tetragonal AlZn3La (I4mm) / PET-OMat-S (machine-learned potential) / cell volume per atom: 20.1 Å3/atom
monoclinic InSn4AuSb4 (P2), at 1.5 gigapascals / DFT (r2SCAN) (remark: doubtful: this method may have relaxed the cell to another structure than the given one) / cell volume per atom: 27.1 Å3/atom
hexagonal CuNiCo4 (P-6) / EAM (force field) / cell volume per atom: 11.2 Å3/atom
moganite (SiO2) (C2/c), -0.8% biaxial strain in the (010) plane / BKS (force field) (remark: doubtful) / cell volume per atom: 12.0 Å3/atom [expt.: unstrained SiO2 (C2/c): volume = 12.67 Å³/atom (298 K, diffraction)]
trigonal ordered Hf0.5Ti0.5Br3 (P-31m), biaxial ε∥ = +3%, (11-20) plane / r²SCAN+D3(BJ) / cell volume per atom: 30.7 Å3/atom
rhombohedral ReMgF6 (R-3), at 10 gigapascals / DFT (PBEsol) / cell volume per atom: 10.8 Å3/atom
NbS3-I (P-1) / HSE06+D3 / cell volume per atom: 19.0 Å3/atom
Sc6AlN7 (I4/mmm), at 6 GPa / DFT (PBEsol) / cell volume per atom: 10.6 Å3/atom